Computed values

formula & space group & observed & method & bulk modulus [GPa] \\
\hline
Fe5Co5Al6Si4 & I-4 & - & r2SCAN & 231 \\
BaLiO & P4/nmm & - & r2SCAN & 39 \\
LiTi2N3 & Immm & - & r2SCAN & 218 \\
TaNb2TeIBr3Cl3 & Cm & - & r2SCAN+rVV10 & 26 \\
LiScMo3O8 & P63mc & - & r2SCAN+U & 172 \\
Y2AlTeSeBr5 & C2 & - & r2SCAN & 10 \\
cubic O3SrV & Pm-3m & - & PBEsol & 201 \\
C6Hf3Ta7 & R-3m & - & r2SCAN & 254 \\
Ta5Ru3 & Im-3m & - & r2SCAN & 256 \\
ordered SnSb0.5As1.5 & I4/mmm & - & r2SCAN+rVV10 & 76 \\
La3NdNi2Ti2O12 & P-1 & - & r2SCAN & 166 \\
FK2 & P-3m1 & - & r2SCAN & 12 \\
beta-nickel sulphide & - & bulk modulus = 111 GPa (single crystal, single-crystal X-ray diffraction to 34.7 GPa) & r2SCAN & 75 \\
NaBa2C6S2 & P-3m1 & - & PBEsol & 72 \\
chromium monoboride & Cmcm & bulk modulus = 269 GPa (powder, X-ray diffraction under hydrostatic compression) & PBEsol & 322 \\
MgCo2O4 & Pnma & - & r2SCAN & 236 \\
N3TaTi4 & Cmcm & - & r2SCAN & 229 \\
LiSc3Zr4Tc16 & P3m1 & - & r2SCAN & 209 \\
Se4Y3 & Cmmm & - & r2SCAN+rVV10 & 60 \\
Ac3Be4O10Sm & P1 & - & r2SCAN & 146 \\
Ru3Sc2Si & P63/mmc & - & r2SCAN & 179 \\
BBeTi & P63/mmc & - & r2SCAN & 186 \\
HfSbTe & P4/nmm & - & r2SCAN & 82 \\
Ga2InNi3 & P212121 & - & PBEsol & 148 \\